According to LDA, trigonal TiSnS₃Te (P3m1) has a V/N of 21 Å^3/atom.
According to PBEsol, TiSn3O8 (C222) has a V/N of 13 Å^3/atom.
According to PBEsol, monoclinic Y₆Cr₂InN₃ (C2/m) (remark: not the ground state) has a V/N of 20 Å^3/atom.
At the PET-MAD-S 1.6 (machine-learned potential) level, HfTa4Mo (P-1) shows a V/N of 18 Å^3/atom.
At the r2SCAN level, trigonal NbTaSi₂C₄ (P3m1) (-0.8% uniaxial strain along [11-20]) shows a V/N of 12 Å^3/atom.
At the r2SCAN+rVV10 level, tetragonal Au₂AgCuIn₂ (P-4m2) shows a V/N of 21 Å^3/atom.
At the PBEsol level, tetragonal Zr₄CoNi (I422) shows a V/N of 18 Å^3/atom.
At the PBEsol level, rhombohedral CuAl₄GaO₈ (R3m) shows a V/N of 9 Å^3/atom.
At the PET-OMat-S (machine-learned potential) level, ε-TiO (+3% biaxial strain in the (0001) plane) shows a V/N of 11 Å^3/atom. Experiment gives unstrained TiO (Fm-3m) a volume of 9.11 Å³/atom (diffraction).
According to vdW-DF3-opt2, tetragonal Au₂AgSn (P4/mmm) has a V/N of 19 Å^3/atom.
At the GFN1-xTB (tight binding) level, InAl2PAs2 (I-4m2) (-3% uniaxial strain along [110]) shows a V/N of 23 Å^3/atom.
According to r2SCAN+rVV10, trigonal Sn₃Ge₂Te₁₀ (P-3m1) (remark: doubtful: it relaxed to a cell whose proportions differ from the given one's by over 8%) has a V/N of 30 Å^3/atom.
At the r2SCAN level, tetragonal KNaLiVTe₄ (I-4) shows a V/N of 35 Å^3/atom.
At the PET-OMat-S+D3(BJ) (machine-learned potential) level, rhombohedral AlB₄N₅ (R3m) shows a V/N of 7 Å^3/atom.
According to PBEsol, cubic Ca₆ZrSe₈ (Fm-3m) (-1.2% biaxial strain in the (111) plane) has a V/N of 26 Å^3/atom.
According to PBEsol, triclinic In₂GaAlSbAs₃ (P1) has a V/N of 27 Å^3/atom.
According to r2SCAN, delafossite InCuO2 (R-3m) has a V/N of 14 Å^3/atom. When InCuO2 (R-3m) is measured, the volume is 13.60 Å³/atom (diffraction).
At the HSE06 level, rhombohedral Hf₂In₂N (R-3m) shows a V/N of 19 Å^3/atom.
At the r2SCAN+D3(BJ) level, MgRh5 (P-62m) (+1% biaxial strain in the (0001) plane) shows a V/N of 14 Å^3/atom.
At the r2SCAN level, hexagonal NbRu₃ (P6₃/mmc) shows a V/N of 15 Å^3/atom.
At the r2SCAN level, hexagonal La₂PdCuGe₂ (P-6m2) shows a V/N of 23 Å^3/atom.
According to PET-MAD-S 1.6 (machine-learned potential), WNbSi (Pmmn) (remark: doubtful: it relaxed to a cell whose proportions differ from the given one's by over 8%) has a V/N of 16 Å^3/atom.
According to r2SCAN, vacancy-ordered double perovskite Cs₂TeBr₆ has a V/N of 38 Å^3/atom. Experiment gives it a volume of 35.85 Å³/atom (diffraction).
At the PBEsol level, monoclinic VW₂CN₂ (C2) (at 10 GPa) shows a V/N of 9 Å^3/atom.
According to TM, tetragonal KP₃ (I4/mcm) has a V/N of 29 Å^3/atom.
At the PBEsol level, monoclinic NaAgO₂ (C2/c) shows a V/N of 15 Å^3/atom.
According to LDA, tetragonal Zn₄As₂IBr (I-4) (-1.6% biaxial strain in the (100) plane) has a V/N of 25 Å^3/atom.
According to PET-OMat-S+D3(BJ) (machine-learned potential), monoclinic In₂Ga₂TeSeS₂ (Cm) has a V/N of 27 Å^3/atom.
According to PBEsol, rhombohedral Ca₄SeTe₃ (R3m) has a V/N of 41 Å^3/atom.
At the LDA level, Li2TlI3 (P-4m2) (at 1 GPa) shows a V/N of 30 Å^3/atom.
According to HSE06, tetragonal Ti₄NiPd (P4/mmm) has a V/N of 15 Å^3/atom.
At the WC level, tetragonal Ti₃W₂Al (P4/mmm) shows a V/N of 16 Å^3/atom.